DFT (r2SCAN) predicts that Mg2Zn14Ge16AsN31 (space group P1) (no spin) has a calculated E_gap of 1.8 eV.

hybrid DFT (HSE06) predicts that SiS₂ (space group #14) has a calculated E_gap of 4.1 eV.

hybrid DFT (HSE06) gives CaMgMo₆S₈ (space group #1) a calculated E_gap of 2.0 eV.

hybrid DFT (HSE06) gives Bi₂Zn₂Sb₄Te₄Se₂S₅ (space group #164) a calculated E_gap of 0.8 eV.

hybrid DFT (HSE06) predicts that Ba₆Hf₃S₁₃ (space group #3) has a calculated E_gap of 1.0 eV.

r²SCANh gives LaTiNbO₆ (space group #33) a calculated E_gap of 4.2 eV.

hybrid DFT (HSE06) predicts that Ba2YNbO6 (space group Fm-3m) has a calculated E_gap of 4.5 eV. Experiment gives Ba2YNbO6 (Fm-3m) a band gap of 3.8 eV (powder, diffuse reflectance).

hybrid DFT (HSE06) predicts that Rb₂ScCuP₂ (space group #115) has a calculated E_gap of 2.0 eV.